HSE06 run on AuCl, sheet finished: ionization potential = 6.6 eV
HSE06 run on InGaPAs (space group No. 156) finished: calculated band gap = 0.4 eV
rSCAN run on PbCdF4 (space group No. 166) finished: calculated band gap = 3.6 eV
PBE+D3 run on trigonal BaSi2 (space group No. 164) finished: volume = 25 Å³/atom [measured: volume 25.20 Å³/atom (diffraction)]